Calculated properties

With B3LYP, we obtain for beta-manganese sulfide (F-43m) an a of 5.669 Å. Experimentally, it has a = 5.611 Å (sphalerite, 298 K, X-ray diffraction). With RPBE, we obtain for delafossite silver indium oxide a calculated minimum vertical gap between the valence and conduction bands of 0.87 eV. In experiments on AgInO2 (R-3m), the smallest direct gap is 3.0 eV (3-layer polytype, powder, diffuse reflectance). With RPBE, we obtain for K2AgVS4 (Fddd) an a of 5.923 Å, a unit-cell parameter b of 13.749 Å and a c of 23.688 Å. In the lab, it shows a = 5.807, b = 12.939, c = 22.296 Å (diffraction, on the paper's own axes). With revPBE, we obtain for spinel CdCr2Se4 (Fd-3m) (remark: of the electrons alone, at long wavelengths) a refractive index of 3.50 and a linear birefringence of 0.000. Measurements on it find a refractive index of 3.02 (spinel, 298 K). With r2SCAN meta-GGA, we obtain for diyttrium carbide electride a formation energy from the elements of -0.42 eV per atom. Calculations on double perovskite barium nickel tungstate with revTPSS yield a formation energy from the elements of -2.36 eV per atom. With r²SCAN0, we obtain for silver iodide (F-43m) a calculated minimum vertical gap between the valence and conduction bands of 3.45 eV. When it is measured, the band gap is 2.8 eV (zincblende). Calculations on CASN (Cc) (at the r2SCAN geometry) with r²SCAN with independent particles and HSE06's gap, where absorption reaches 1 per μm yield a calculated optical bandgap of 5.27 eV. Experiment gives CaAlSiN3 (alloy, Cmc21) a band gap of 5.0 eV.